DFT results

r2SCAN gives Mg2TiC2 [P-3m1] a density of 2.96 g/cm³, an energy above competing phases of 356 meV/atom, a cohesive energy of 4.70 eV/atom and a states at Fermi level of 0.30 per eV per atom.

r2SCAN+rVV10 gives AgBI4 [Cc] a theoretical least direct gap of 2.76 eV.

r2SCAN gives CuFeSeS [P2] a magnetic moment of 0.00 μB per atom.

r2SCAN predicts that Sc4(SO3)(SO4)5 [P1] has a volume of 14.4 Å³ per atom.

r2SCAN gives scheelite-type KLaMo2O8 [I-4] a formation energy of -2.64 eV per atom.

HSE06 gives AlBO3 [C2/c] a volume of 7.5 Å³ per atom. In the lab, AlBO3 (R-3c) shows a volume of 7.91 Å³/atom (diffraction).

PBEsol+DMFT at 600 K predicts that BeCoF4 [I-4] (double counting: following, kelvin: 600) has a magnetic ions' share of the states at the poorer edge of the gap by DMFT, taken as 0 if there is no gap or a wide band sets it of 89 % and a mean lasting moment of the Co atoms by DMFT of 2.9 μB.

PBEsol gives Li2La2Ti3O10 [I4/mmm] a formation energy of -3.16 eV per atom.

HSE06 gives Y6NiI10 [P-1] a theoretical least direct gap of 0.98 eV and a theoretical band gap with spin-orbit coupling of 0.87 eV.

r2SCAN gives BaPdH6 [R-3m] a formation energy of -0.27 eV per atom.

PBE gives Ba2PdMoO6 [Fm-3m] a formation energy of -2.05 eV per atom.

r2SCAN gives K2Mn(SeO3)2 [R-3m] a formation energy of -1.51 eV per atom.

PBE+U fit to orders gives CrMoO4 [Cmmm] (transition: Curie) a Curie-Weiss temperature by the fit to orders of 194 K, a magnon bandwidth by the fit to orders of 202 meV and a spin-wave stiffness by the fit to orders of 159 meV Å².

r2SCAN predicts that PbThO3 [P4/nmm] has a magnetic moment of 0.00 μB per atom.

r2SCAN predicts that K2MnBr6 [I4/m] has a theoretical band gap of 0.81 eV.

r2SCAN+DMFT on the frontier bands at 600 K gives RbTc2O3F3 [Fdd2] (bands: r2scan, kelvin: 600) an instantaneous local moment along one axis by DMFT on the frontier bands of 2.93 μB.